Calculated properties

compound; symmetry; case; experimental value; theory; remark; result
wurtzite ZnTe; P63mc; -; ZnTe (P63mc): band gap = 2.3 eV (nanostructure, micro-photoluminescence of single nanowires at room temperature); LAK; -; theoretical electronic band gap 2.08 eV
orthorhombic MgAg3; Pmmm; -; -; DFT-PBEsol; -; "electronic DOS in a window of about ±0.2 eV centered on the Fermi energy 0.291 states/eV per atom; ⟨vF⟩ 10.86 10⁵ m/s; VRH shear modulus G 29.74 GPa; Young's modulus (Voigt–Reuss–Hill average) 80.65 GPa; direction-averaged Drude plasma frequency 8.153 eV; directionally averaged resistivity–mean free path product 9.429 10⁻¹⁶ Ω m²"
rhombohedral KAuF6; R-3m; -; -; DFT-HSE06; -; theoretical Eg (direct) 4.635 eV
rhombohedral NaBiSe2; R3m; -; -; WC; -; direction-averaged hole mass mh (harmonic mean) 0.728 m₀
orthorhombic MoPt2; Immm; ε_[100] = -1.5%, uniaxial; -; DFT-r2SCAN; -; lowest Γ-point phonon frequency excluding acoustic modes (imaginary reported as negative) 108.2 cm-1
tetragonal CsTlSe; P4/nmm; -; -; MS-B86bl; -; direction-averaged hole mass mh (harmonic mean) 1.624 m₀
RbLiO2; P63/mmc; -; -; DFT-r2SCAN; -; atomic volume 14.1 A^3/atom
rhombohedral ordered Cd0.4Zn0.6S0.2Se0.8; R3m; -; -; r2SCAN+rVV10; -; atomic volume 24.1 A^3/atom
tetragonal RuRh2Al3; P4/mmm; -; -; TPSS; -; atomic volume 13.3 A^3/atom
rhombohedral BaB2SiO6; R-3; -; -; r2SCAN50; -; theoretical Eg (direct) 10.18 eV
cubic ZrCu4Ga; F-43m; -; -; DFT-r2SCAN; -; atomic volume 13.7 A^3/atom
wurtzite AlP; P63mc; at 6 GPa; AlP (F-43m) at ambient pressure: band gap = 2.5 eV (0 K); r2SCAN0; -; theoretical electronic band gap 3.53 eV
CdSnO3; R-3c; -; CdSnO3 (perovskite structure, Pnma): longitudinal speed of sound = 6.33 km/s (polycrystal), transverse speed of sound = 3.38 km/s (polycrystal); PET-OMat-S (machine-learned potential); -; "VRH shear modulus G 59.84 GPa; Young's modulus (Voigt–Reuss–Hill average) 158.7 GPa; total energy with respect to the R-3 structure 44.29 meV atom⁻¹; Poisson's ratio (Voigt–Reuss–Hill average) 0.326; polycrystalline longitudinal sound velocity 5.677 km/s; S-wave velocity of the polycrystalline material 2.884 km/s"
orthorhombic Ru2CuAl3; Cmmm; -; -; PET-OMAD-S (machine-learned potential); -; B0 176 GPa
TaO2F; Imma; -; -; DFT-r2SCAN; -; atomic volume 15.2 A^3/atom
cubic Ti3Ge; Pm-3m; -; -; DFT-HSE06; doubtful: it includes the strain energy of another functional's geometry; heat of formation -0.41 eV per atom
monoclinic Bi2OTe2; C2/m; -; -; r2SCAN+D3(BJ); -; lowest Γ-point phonon frequency excluding acoustic modes (imaginary reported as negative) 34.71 cm-1
hexagonal Ta2V3C2N3; P-6m2; -; -; DFT-PBEsol; -; B0 327 GPa
stibnite Sb2S3; -; -; formation enthalpy = -35.7 kcal/mol (291 K); rev-vdW-DF2; doubtful: it includes the strain energy of another functional's geometry; heat of formation -0.39 eV per atom
Ag2CdGeS2Se2; Fmm2; -; -; MVS; -; effective mass of electrons 0.18 m₀
CaB2GeO6; R-3; -; -; DFT-HSE06; -; lowest Γ-point phonon frequency excluding acoustic modes (imaginary reported as negative) 185.9 cm-1
monoclinic Ag3C3N3Te2S; Cm; -; -; DFT-PBEsol; doubtful: it relaxed to a cell whose proportions differ from the given one's by over 8%; atomic volume 25.8 A^3/atom
tetragonal Na2NiBr5; I4mm; -; -; SevenNet-l3i5 (machine-learned potential); "doubtful: it relaxed to a cell whose proportions differ from the given one's by over 8%; without LO-TO splitting"; maximum zone-center phonon frequency (no LO-TO splitting) 230 cm-1
Al2GaN2As; P3m1; -; -; PET-OMat-S (machine-learned potential); -; "VRH shear modulus G 46.62 GPa; Young's modulus (Voigt–Reuss–Hill average) 123.4 GPa; elastic constant C11 167.4 GPa; elastic constant C12 67.43 GPa; elastic constant C13 93.51 GPa; elastic constant C33 223.8 GPa"
monoclinic ordered Mg0.5Zn0.5S; Cm; -; -; HSEsol; -; atomic volume 20.8 A^3/atom
orthorhombic Cu2SiS2Se; Imm2; -; -; PET-MAD-S 1.6 (machine-learned potential); -; atomic volume 18.5 A^3/atom
tetragonal LaLiBi2; P4/nmm; -; -; DFT-HSE06; -; lowest Γ-point phonon frequency excluding acoustic modes (imaginary reported as negative) 44.66 cm-1
trigonal IrCu2Al3; P-3m1; -; -; DFT-PBEsol; without LO-TO splitting; maximum zone-center phonon frequency (no LO-TO splitting) 332 cm-1
LaNiAl4Ge2; R-3m; +2% biaxial strain in the (0001) plane; -; DFT-r2SCAN; -; "cell length a 4.205 Å; unit cell dimension c 31.44 Å; crystal density 4.665 g cm⁻³; nearest-neighbor distance averaged over all atoms 2.557 Å; shortest Ge–neighbor distance in the first coordination shell 2.610 Å; distance from germanium to the furthest atom in its first coordination sphere 3.087 Å"
tetragonal Bi2O2Se; I4/mmm; -1.5% isotropic strain within the (110) plane; -; DFT-PBEsol; -; out-of-plane strain normal to (110) 0.886 %
tetragonal In2AsBi; I-42d; -; -; PET-MAD-S 1.6 (machine-learned potential); without LO-TO splitting; maximum zone-center phonon frequency (no LO-TO splitting) 207 cm-1
monoclinic ordered Ba0.5Sr0.5MoO4; Pm; +1.6% isotropic strain within the (100) plane; -; DFT (LDA); -; "E_strain 1.262 meV atom⁻¹; average of the two in-plane principal stresses (tension taken as positive) 0.878 GPa"